PET-OMat-S (machine-learned potential) predicts that ZrSi$_{2}$CGe$_{2}$ [Imm2] (biaxially strained by +1.5% in the (100) plane) has a cell volume per atom of 19.2 Å^3/atom.
SCAN+rVV10 predicts that Mg$_{3}$O$_{2}$Se [Cc] has a cell volume per atom of 15.2 Å^3/atom.
SevenNet-0+D3(BJ) (machine-learned potential) predicts that HgHfBr$_{6}$ [R$\bar{3}$] has a cell volume per atom of 29.9 Å^3/atom.
DFT (PBEsol) gives Hf$_{2}$Ge [I4/mcm] (biaxially strained by -2% in the (001) plane) a cell volume per atom of 18.3 Å^3/atom.
r²SCAN+rVV10 gives Cd5STe4 [I-4] a cell volume per atom of 32.4 Å^3/atom.
PET-OMat-S (machine-learned potential) predicts that NiCuAl [Cmcm] (biaxially strained by +1.2% in the (010) plane) has a cell volume per atom of 12.1 Å^3/atom.
DFT (r2SCAN) gives LuMoO$_{4}$Br [P$\bar{1}$] a cell volume per atom of 17.2 Å^3/atom.
DFT (LDA) gives W$_{6}$IrAl [Pm$\bar{3}$] a cell volume per atom of 15.1 Å^3/atom.
DFT (r2SCAN) gives ordered CdSe$_{0.5}$Te$_{0.5}$ [P$\bar{4}$m2] (uniaxially strained by -2.25% along [001]) a cell volume per atom of 31.8 Å^3/atom.
PET-OMat-S (machine-learned potential) gives Cd2HgZn3Te6 [P3m1] a cell volume per atom of 33.0 Å^3/atom.
DFT (r2SCAN) predicts that TiWCoCu [Pmmm] (uniaxially strained by +1% along [001]) has a cell volume per atom of 13.2 Å^3/atom.
DFT (r2SCAN) predicts that In$_{2}$AlN$_{3}$ [P$\bar{3}$m1] has a cell volume per atom of 11.2 Å^3/atom.
EAM (force field) gives TiMo [Cmme] a cell volume per atom of 16.5 Å^3/atom.
WC gives Li$_{2}$GaAlO$_{4}$ [I$\bar{4}$] a cell volume per atom of 10.6 Å^3/atom.
r²SCAN-L predicts that Pb3SnSe4 [P4/mmm] has a cell volume per atom of 29.2 Å^3/atom.
r²SCAN-L gives LuZr$_{2}$N$_{3}$ [I4/mmm] a cell volume per atom of 12.4 Å^3/atom.
PET-MAD-S 1.6 (machine-learned potential) predicts that Rb$_{2}$LiAlF$_{6}$ [P$\bar{3}$m1] has a cell volume per atom of 14.5 Å^3/atom.
rigid-ion Morse (force field) predicts that magnesia [R3m] has a cell volume per atom of 12.1 Å^3/atom. Measurements on MgO (Fm-3m) find a volume of 9.28 Å³/atom (77 K, diffraction).
WC predicts that gold has a cell volume per atom of 17.1 Å^3/atom. As measured, Au (Fm-3m) has a volume of 16.88 Å³/atom (293 K, diffraction).
MACE-MPA-0 (machine-learned potential) gives Ag$_{2}$ZnSiS$_{4}$ [Pc] (uniaxially strained by -2% along [001]) a cell volume per atom of 21.4 Å^3/atom.
hybrid DFT (HSE06) predicts that Hg$_{2}$Zn$_{2}$SeS$_{3}$ [C2] has a cell volume per atom of 23.5 Å^3/atom.
MACE-MPA-0 (machine-learned potential) predicts that Cu$_{2}$InAlS$_{2}$Se$_{2}$ [P1] has a cell volume per atom of 22.0 Å^3/atom.
DFT (r2SCAN) predicts that lead hafnium oxide [Ima2] has a cell volume per atom of 15.2 Å^3/atom. In experiments on PbHfO3 (Pbam), the volume is 14.12 Å³/atom (diffraction).
PET-MAD-S 1.6 (machine-learned potential) predicts that HfPd$_{5}$ [P2/m] has a cell volume per atom of 15.7 Å^3/atom.